compound & space group & system & functional & mean atomic volume [Å3/atom] & measured \\
\hline
intermetallic ZrNiAl & #194 & - & r²SCAN+rVV10 & 15.7 & - \\
Ba$_{2}$ClGaO$_{3}$ & #129 & - & MACE-MPA-0 (machine-learned potential) & 18.5 & - \\
anti-NiAs-type niobium nitride & - & - & r²SCAN-L & 10.7 & volume = 10.55 Å³/atom (diffraction) \\
ordered Ga$_{0.5}$Al$_{0.5}$P & #156 & ε_[11$\bar{2}$0] = +2%, uniaxial & DFT (r2SCAN) & 20.6 & - \\
ordered PtS$_{0.25}$Se$_{1.75}$ & #156 & - & rVV10 & 21.4 & - \\
AlAsIn$_{2}$P$_{2}$ & #119 & - & SG4 & 24.3 & - \\
intermetallic Sc$_{3}$Zr & #123 & - & r²SCAN-L & 24.1 & - \\
Sc3Co2Ga & P4/mmm & -2.4% uniaxial strain along [001] & DFT (r2SCAN) & 16.6 & - \\
Al$_{5}$As$_{4}$In$_{2}$P$_{3}$ & #160 & - & hybrid DFT (HSE06) & 23.3 & - \\
RbNa$_{2}$Sc$_{3}$Se$_{6}$ (rubidium sodium scandium selenide) & #8 & - & PET-OMat-S (machine-learned potential) & 25.5 & - \\
intermetallic HfPdCuSn$_{2}$ & #119 & - & DFT (LDA) & 18.4 & - \\
Ta2NiAl3 & R-3m & - & DFT (r2SCAN) & 14.6 & - \\
CdMgSb$_{4}$Si$_{2}$ & #82 & - & Hartree-Fock & 31.6 & - \\
NaRhTe$_{2}$ (sodium rhodium telluride) & #166 & - & hybrid DFT (HSE06) & 25.3 & - \\
InGaS2 & P3m1 & - & PET-OMat-S+D3(BJ) (machine-learned potential) & 23.8 & - \\
In5Al2As4P3 & R3m & - & hybrid DFT (HSE06) & 25.6 & - \\